First-principles data

CaCu2In (P4/mmm) was studied in DFT-r2SCAN, where its formation energy equals 0.00 eV atom⁻¹.
LaAsO4 (I4_1/amd) was studied in MS0, where its atomic volume equals 15.1 Å^3/atom.
YSc3In2N6 (P3m1) (+1.5% biaxial strain parallel to (10-10)) was studied in DFT-HSE06 (remark: without LO-TO splitting), where its highest-frequency Γ mode without LO–TO splitting equals 641 cm-1.
Within PET-MAD-S 1.6+D3(BJ) (machine-learned potential), Rb2AgAuS2 (P-6m2) is found to have a G_Hill of 20.24 GPa, a modulus of elasticity (Hill average) of 51.93 GPa, a c11 of 85.75 GPa, a c12 of 43.22 GPa, a c13 of 19.65 GPa and a c33 of 47.97 GPa.
Within DFT (LDA), NbRhGe (F-43m) (+1.5% uniaxial strain along [110]) is found to have an atomic volume of 16.9 Å^3/atom.
Within optB88-vdW, InCuSb2 (Cmmm) (remark: doubtful) is found to have a mean Fermi velocity ⟨v_F⟩ of 7.934 10⁵ m/s.
Within r²SCAN-L, Co2Si (Fm-3m) is found to have an atomic volume of 12.0 Å^3/atom. Experimentally, Co2Si (Pnma) has a volume of 10.89 Å³/atom (diffraction).
GaSnO2 (R-3m) was studied in DFT (LDA), where its atomic volume equals 13.0 Å^3/atom.
Within DFT-HSE06, InGa3Sb2As2 (Pmm2) (remark: doubtful) is found to have a theoretical E_gap of 0.28 eV.
In2Al2N3Sb (Pmm2) was studied in DFT (LDA), where its theoretical E_gap equals 0.00 eV.
ScIrSn (F-43m) was studied in r²SCAN+rVV10, where its electronic DOS in a window of about ±0.2 eV centered on the Fermi energy equals 1.057 states/eV per atom, its mean Fermi velocity ⟨v_F⟩ equals 3.552 10⁵ m/s, its direction-averaged Drude plasma frequency equals 4.566 eV and its direction-averaged ρλ equals 9.959 10⁻¹⁶ Ω m².
Ti2V2CN (Imm2) was studied in r²SCAN+SOC, where its electronic DOS in a window of about ±0.2 eV centered on the Fermi energy equals 0.462 states/eV per atom.